Computed values

We ran DFT-PBEsol on scandium indium gallium nitride (Sc2InGaN4) (Cmmm, #65) and found that its calculated min. direct gap is 0.684 eV.
When open-framework Si (Si24) (Cmcm) (-0.8% uniaxial strain along [010]) is calculated with DFT (LDA), the calculated min. direct gap is 0.443 eV. Measurements on unstrained Si (Cmcm) find a smallest direct gap of 1.39 eV (powder, optical absorption edge).
We ran DD-r2SCANH on chalcopyrite ZnGeAs2 (uniaxial strain ε = -1% along [100]) and found that its calculated min. direct gap is 0.937 eV. In experiments on unstrained ZnGeAs2 (I-42d), the band gap is 1.15 eV.
We ran DD-r2SCANH on LiAg2SbS4 (I-4) (-0.5% uniaxial strain along [110]) and found that its calculated min. direct gap is 2.306 eV.